DFT results

| Crystal | Space group | experiment | Method | Remark | Bulk modulus [GPa] |
|---|---|---|---|---|---|
| Ni3PtGeSi3 | Pm | - | PET-OMat-S (machine-learned potential) | - | 157 |
| ScAlIn2O6 | R3 | - | GGA-PBEsol | - | 184 |
| NbSiC2 | R3m | - | PET-OMat-S (machine-learned potential) | - | 184 |
| ordered Cd0.5Hg0.5Te | Cm | - | r²SCAN | - | 40 |
| Zr6C5N | P-31m | - | GGA-PBEsol | - | 237 |
| pyrochlore-type La2Zr2O7 | - | bulk modulus = 168 GPa (powder, synchrotron XRD in a diamond anvil cell) | SevenNet-l3i5 (machine-learned potential) | - | 157 |
| Si6Ge5Sn | P3m1 | - | GFN1-xTB (tight binding) | - | 74 |
| TaNb2Co8Al | Cm | - | MACE-MPA-0 (machine-learned potential) | - | 226 |
| CrMo3FeCoB4 | Pm | - | SevenNet-l3i5 (machine-learned potential) | - | 296 |
| HfTiCo3GeSi3 | Pm | - | MACE-MPA-0 (machine-learned potential) | doubtful: it relaxed to a cell whose proportions differ from the given one's by over 8% | 161 |
| ordered Al0.5In0.5N | P-4m2 | - | GGA-PBE | - | 155 |
| Ca3GaAl2Sb | Imm2 | - | GGA-PBE | - | 41 |